We ran r²SCAN+rVV10, harmonic on CdTh5Se4 in I4/m and found that its lowest optical phonon at Γ (negative if imaginary) by r2SCAN is 35 cm⁻¹, its highest phonon at Γ without the LO shift by r2SCAN is 182 cm⁻¹, its lowest phonon among the waves that double the cell (negative if imaginary) by r2SCAN is 19 cm⁻¹, its most imaginary phonon (negative, or 0 if there is none) by r2SCAN is 0 cm⁻¹, its top of the phonon spectrum by r2SCAN is 182 cm⁻¹ and its mean phonon frequency by r2SCAN is 117 cm⁻¹. We ran r²SCAN+rVV10, harmonic on MgGeO2(OH)2 in Cm and found that its lowest optical phonon at Γ (negative if imaginary) by r2SCAN is 178 cm⁻¹, its highest phonon at Γ without the LO shift by r2SCAN is 2554 cm⁻¹, its lowest phonon among the waves that double the cell (negative if imaginary) by r2SCAN is 110 cm⁻¹, its most imaginary phonon (negative, or 0 if there is none) by r2SCAN is 0 cm⁻¹, its top of the phonon spectrum by r2SCAN is 2755 cm⁻¹ and its mean phonon frequency by r2SCAN is 727 cm⁻¹. We ran r²SCAN, harmonic on orthorhombic BaPoO3 in No. 74 and found that its lowest optical phonon at Γ (negative if imaginary) by r2SCAN is -209 cm⁻¹, its highest phonon at Γ without the LO shift by r2SCAN is 605 cm⁻¹, its lowest phonon among the waves that double the cell (negative if imaginary) by r2SCAN is -199 cm⁻¹, its most imaginary phonon (negative, or 0 if there is none) by r2SCAN is -209 cm⁻¹ and its top of the phonon spectrum by r2SCAN is 660 cm⁻¹. We ran r²SCAN, harmonic on cubic La3Sn in No. 221 and found that its lowest optical phonon at Γ (negative if imaginary) by r2SCAN is 73 cm⁻¹, its highest phonon at Γ without the LO shift by r2SCAN is 100 cm⁻¹, its lowest phonon among the waves that double the cell (negative if imaginary) by r2SCAN is 23 cm⁻¹, its most imaginary phonon (negative, or 0 if there is none) by r2SCAN is 0 cm⁻¹, its top of the phonon spectrum by r2SCAN is 117 cm⁻¹ and its mean phonon frequency by r2SCAN is 72 cm⁻¹. We ran r²SCAN, harmonic on monoclinic ZnAl2S4 in No. 4 and found that its lowest optical phonon at Γ (negative if imaginary) by r2SCAN is 38 cm⁻¹, its highest phonon at Γ without the LO shift by r2SCAN is 532 cm⁻¹, its lowest phonon among the waves that double the cell (negative if imaginary) by r2SCAN is 23 cm⁻¹, its most imaginary phonon (negative, or 0 if there is none) by r2SCAN is 0 cm⁻¹, its top of the phonon spectrum by r2SCAN is 544 cm⁻¹ and its mean phonon frequency by r2SCAN is 257 cm⁻¹. When monoclinic ZrO2 in No. 12 is calculated with r²SCAN, harmonic, the lowest optical phonon at Γ (negative if imaginary) by r2SCAN is 87 cm⁻¹, the highest phonon at Γ without the LO shift by r2SCAN is 860 cm⁻¹, the lowest phonon among the waves that double the cell (negative if imaginary) by r2SCAN is 32 cm⁻¹, the most imaginary phonon (negative, or 0 if there is none) by r2SCAN is 0 cm⁻¹, the top of the phonon spectrum by r2SCAN is 937 cm⁻¹ and the mean phonon frequency by r2SCAN is 359 cm⁻¹. In experiments on ZrO2 (monoclinic, P21/c), the highest zone-centre phonon is 753 cm⁻¹ (powder, Raman spectroscopy). We ran r²SCAN, harmonic on tetragonal Co8NiPd in No. 83 and found that its lowest optical phonon at Γ (negative if imaginary) by r2SCAN is 113 cm⁻¹, its highest phonon at Γ without the LO shift by r2SCAN is 282 cm⁻¹, its lowest phonon among the waves that double the cell (negative if imaginary) by r2SCAN is 63 cm⁻¹, its most imaginary phonon (negative, or 0 if there is none) by r2SCAN is 0 cm⁻¹, its top of the phonon spectrum by r2SCAN is 290 cm⁻¹ and its mean phonon frequency by r2SCAN is 193 cm⁻¹. We ran r²SCAN, harmonic on BaS2 in I4/mcm (element: Ba) and found that its lowest optical phonon at Γ (negative if imaginary) by r2SCAN is 49 cm⁻¹, its highest phonon at Γ without the LO shift by r2SCAN is 482 cm⁻¹, its lowest phonon among the waves that double the cell (negative if imaginary) by r2SCAN is 37 cm⁻¹, its most imaginary phonon (negative, or 0 if there is none) by r2SCAN is 0 cm⁻¹, its top of the phonon spectrum by r2SCAN is 482 cm⁻¹ and its mean phonon frequency by r2SCAN is 166 cm⁻¹. Experiment gives BaS2 (C2/c) a highest zone-centre phonon of 474 cm⁻¹ (nanostructure, Raman). We ran r²SCAN, harmonic on tetragonal Rh7IrAl8 in No. 123 and found that its lowest optical phonon at Γ (negative if imaginary) by r2SCAN is 90 cm⁻¹, its highest phonon at Γ without the LO shift by r2SCAN is 414 cm⁻¹, its lowest phonon among the waves that double the cell (negative if imaginary) by r2SCAN is 49 cm⁻¹, its most imaginary phonon (negative, or 0 if there is none) by r2SCAN is 0 cm⁻¹, its top of the phonon spectrum by r2SCAN is 421 cm⁻¹ and its mean phonon frequency by r2SCAN is 238 cm⁻¹. We ran r²SCAN, harmonic on hexagonal ScRhP in No. 189 and found that its lowest optical phonon at Γ (negative if imaginary) by r2SCAN is 63 cm⁻¹, its highest phonon at Γ without the LO shift by r2SCAN is 359 cm⁻¹, its lowest phonon among the waves that double the cell (negative if imaginary) by r2SCAN is 57 cm⁻¹, its most imaginary phonon (negative, or 0 if there is none) by r2SCAN is 0 cm⁻¹, its top of the phonon spectrum by r2SCAN is 373 cm⁻¹ and its mean phonon frequency by r2SCAN is 216 cm⁻¹. We ran r²SCAN, harmonic on monoclinic Sc2Ti3N6 in No. 12 and found that its lowest optical phonon at Γ (negative if imaginary) by r2SCAN is -53 cm⁻¹, its highest phonon at Γ without the LO shift by r2SCAN is 705 cm⁻¹, its lowest phonon among the waves that double the cell (negative if imaginary) by r2SCAN is -93 cm⁻¹, its most imaginary phonon (negative, or 0 if there is none) by r2SCAN is -93 cm⁻¹ and its top of the phonon spectrum by r2SCAN is 745 cm⁻¹. We ran r²SCAN, harmonic on NbB6 in R-3m and found that its lowest optical phonon at Γ (negative if imaginary) by r2SCAN is 191 cm⁻¹, its highest phonon at Γ without the LO shift by r2SCAN is 975 cm⁻¹, its lowest phonon among the waves that double the cell (negative if imaginary) by r2SCAN is 126 cm⁻¹, its most imaginary phonon (negative, or 0 if there is none) by r2SCAN is 0 cm⁻¹, its top of the phonon spectrum by r2SCAN is 975 cm⁻¹ and its mean phonon frequency by r2SCAN is 585 cm⁻¹. When monoclinic KBi2VO6 in No. 9 is calculated with r²SCAN+rVV10, harmonic, the lowest optical phonon at Γ (negative if imaginary) by r2SCAN is 44 cm⁻¹, the highest phonon at Γ without the LO shift by r2SCAN is 872 cm⁻¹, the lowest phonon among the waves that double the cell (negative if imaginary) by r2SCAN is 30 cm⁻¹, the most imaginary phonon (negative, or 0 if there is none) by r2SCAN is 0 cm⁻¹, the top of the phonon spectrum by r2SCAN is 892 cm⁻¹ and the mean phonon frequency by r2SCAN is 304 cm⁻¹. We ran r²SCAN, harmonic on monoclinic Al2W3N6 in No. 8 and found that its lowest optical phonon at Γ (negative if imaginary) by r2SCAN is 208 cm⁻¹, its highest phonon at Γ without the LO shift by r2SCAN is 804 cm⁻¹, its lowest phonon among the waves that double the cell (negative if imaginary) by r2SCAN is 85 cm⁻¹, its most imaginary phonon (negative, or 0 if there is none) by r2SCAN is 0 cm⁻¹, its top of the phonon spectrum by r2SCAN is 823 cm⁻¹ and its mean phonon frequency by r2SCAN is 467 cm⁻¹.